Calculated properties

When hafnium(IV) silicate in P2_1 is calculated with PBE (remark: doubtful), the mh* (harmonic average over directions) is 2.946 m0.
We ran AM05 on indium monophosphide in P6_3mc (fixed InAs cell) (remark: without LO-TO splitting) and found that its highest Γ-point phonon frequency is 281 cm⁻¹. Measurements on unstrained InP (zincblende, F-43m) find a highest zone-centre phonon of 308.2 cm⁻¹ (4.2 K, quoted from earlier work).
We ran MACE-MPA-0+D3(BJ) (machine-learned potential) on Al2As2BSb in Imm2 and found that its lowest zone-center optical phonon frequency (negative if imaginary) is 93.11 cm⁻¹.
When OSV in Pmn2_1 is calculated with PBEsol, the V/N is 13.2 Å^3/atom.
We ran PET-MAD-S 1.6 (machine-learned potential) on CoNi2Si6 in P-3m1 (biaxial ε∥ = +1.5%, (0001) plane) and found that its V/N is 13.0 Å^3/atom.
When Ta2NbN3 in P-6 (-3.6% biaxial strain in the (0001) plane) is calculated with PBEsol, the N(E) within ~0.2 eV of EF is 0.110 states/eV per atom.
We ran r2SCAN on indium monoiodide in Pm-3m and found that its elastic tensor component C44 is 5.09 GPa, its Voigt-Reuss-Hill Poisson ratio ν_VRH is 0.342, its vL (polycrystal) is 2.327 km s⁻¹, its vt (polycrystal) is 1.141 km s⁻¹ and its Debye temperature from elastic wave velocities is 114.0 K.
We ran PET-OMat-S+D3(BJ) (machine-learned potential) on monoclinic indium(II) selenide (at p = 1 GPa) (remark: doubtful: it relaxed to a cell whose proportions differ from the given one's by over 8%) and found that its lowest zone-center optical phonon frequency (negative if imaginary) is 16.62 cm⁻¹.
We ran r2SCAN+rVV10 on TiSiC2 in P3m1 (+0.75% biaxial strain in the (0001) plane) and found that its average electron effective mass is 0.29 m0.
When wurtzite ZnO in P63mc is calculated with PBE+D3(BJ) (remark: without LO-TO splitting), the highest Γ-point phonon frequency is 527 cm⁻¹. In experiments on ZnO (P63mc), the highest zone-centre phonon is 552 cm⁻¹ (the silent B1 mode, at 10 K, by inelastic neutron scattering, on a single crystal).
We ran PBEsol on C2HfSi in R3m and found that its V/N is 13.0 Å^3/atom.
We ran PBEsol on ScAg2 in I4/mmm (on the lattice of ScCu2) and found that its N(E) within ~0.2 eV of EF is 0.314 states/eV per atom and its average Fermi velocity is 5.776 10⁵ m/s.
When Cl2HgO2Ti in Pmm2 is calculated with GW (G₀W₀@PBE), the calculated lowest direct band-gap energy E_dir is 2.924 eV.
When B3InN4 in Imm2 is calculated with PBE+D3(BJ) (remark: without LO-TO splitting), the highest Γ-point phonon frequency is 1637 cm⁻¹.
When NbMoN2 in P3m1 is calculated with revTPSS, the N(E) within ~0.2 eV of EF is 0.322 states/eV per atom.
We ran PBEsol on BaPd2Sb2 in P4/mmm (biaxial ε∥ = -2%, (001) plane) and found that its lowest zone-center optical phonon frequency (negative if imaginary) is 54.60 cm⁻¹.